{"formula": "monoclinic Sr2As2O3Se2", "sg": "C2/c, No. 15", "xc": "HSE", "calculated band gap [eV]": 2.90}
{"formula": "orthorhombic ZrMnSe3", "sg": "Fddd, No. 70", "xc": "r²SCAN", "largest site-resolved magnetic moment [Bohr magnetons]": 4.34, "magnetisation μ0M [T]": 0.00, "energy advantage of parallel spin alignment over the best alternative arrangement [meV per magnetic atom]": -38}
{"formula": "monoclinic CdPoO3", "sg": "Cc, No. 9", "xc": "HSE", "calculated smallest direct gap [eV]": 3.77}
{"formula": "orthorhombic AgNa2Sb", "sg": "Cmcm, No. 63", "expt.": "volume 26.50 Å³/atom (diffraction)", "xc": "r2SCAN+rVV10", "cell volume per atom [Å³ per atom]": 25.7}
{"formula": "rhombohedral Sc2HgLi2Te5", "sg": "R3m, No. 160", "xc": "r2SCAN+rVV10", "E_form [eV atom⁻¹]": -1.11}
{"formula": "MnAuZn", "sg": "I4mm", "xc": "r²SCAN", "total magnetic moment per atom [μB/atom]": 1.46}
{"formula": "cubic Ba3SbBr3", "sg": "Pm-3m, No. 221", "xc": "r2SCAN+rVV10", "cell volume per atom [Å³ per atom]": 43.8}
{"formula": "GdMgAu", "sg": "P-62m", "xc": "r2SCAN+rVV10", "calculated band gap [eV]": 0.00}